Li2PbGeS3Se (Cm, monoclinic) (+2% (010) biaxial strain) was studied in r2SCAN meta-GGA (remark: without LO-TO splitting), where its highest zone-center phonon equals 385 cm⁻¹. ScRuNiGa (F-43m) was studied in r2SCAN meta-GGA (remark: without LO-TO splitting), where its highest zone-center phonon equals 271 cm⁻¹. Within HSE06 hybrid DFT, EuAs2O4I (P4/mmm, tetragonal) (remark: without LO-TO splitting) is found to have a highest zone-center phonon of 558 cm⁻¹. CrB-type YGe was studied in AM05 (remark: without LO-TO splitting), where its highest zone-center phonon equals 213 cm⁻¹. ZrHf2SSe5 (P3m1, trigonal) (at p = 1.5 GPa) was studied in rVV10 (remark: without LO-TO splitting), where its highest zone-center phonon equals 307 cm⁻¹. HfPtPdAu (I-4m2, tetragonal) was studied in r2SCAN meta-GGA (remark: without LO-TO splitting), where its highest zone-center phonon equals 166 cm⁻¹. Ti2ZnGe3 (Amm2, orthorhombic) (-1% (100) biaxial strain) was studied in PET-OMAD-S (machine-learned potential) (remark: without LO-TO splitting), where its highest zone-center phonon equals 310 cm⁻¹. Cs2CaH2F2 (I4/mmm, tetragonal) (at p = 1 GPa) was studied in PBE0+SOC (remark: without LO-TO splitting), where its highest zone-center phonon equals 953 cm⁻¹. Within HSE06+D3(BJ), TiPtSe3Te (P3m1, trigonal) (in the unit cell of HfPtSe3Te) (remark: without LO-TO splitting) is found to have a highest zone-center phonon of 285 cm⁻¹. Within DFT-LDA, Ti2Se3 (R-3c, rhombohedral) (+1% (0001) biaxial strain) (remark: without LO-TO splitting) is found to have a highest zone-center phonon of 314 cm⁻¹. Within HSE06 hybrid DFT, Ag2Ga2SeSTe2 (C2, monoclinic) (biaxially strained by +1% in the (001) plane, cell otherwise fixed) (remark: without LO-TO splitting) is found to have a highest zone-center phonon of 314 cm⁻¹. Within r2SCAN meta-GGA, hexagonal close-packed lead (initial structure: hcp) (remark: without LO-TO splitting) is found to have a highest zone-center phonon of 57 cm⁻¹. MgLa2TiO6 (C2/m, monoclinic) ([001] axis strained uniaxially by +1.2%) was studied in r2SCAN meta-GGA (remark: without LO-TO splitting), where its highest zone-center phonon equals 720 cm⁻¹. As measured, unstrained MgLa2TiO6 (P21/c) has a highest zone-centre phonon of 722.2 cm⁻¹ (powder, Raman). YSc2InN4 (P4/mmm, tetragonal) was studied in SOGGA (remark: without LO-TO splitting), where its highest zone-center phonon equals 521 cm⁻¹. boron triiodide (P6_3/m, hexagonal) (at p = 4 GPa) was studied in vdW-DF-C09 (remark: without LO-TO splitting), where its highest zone-center phonon equals 693 cm⁻¹. Within MACE-MPA-0 (machine-learned potential), TiNbP2 (R3m, rhombohedral) (remark: without LO-TO splitting) is found to have a highest zone-center phonon of 340 cm⁻¹.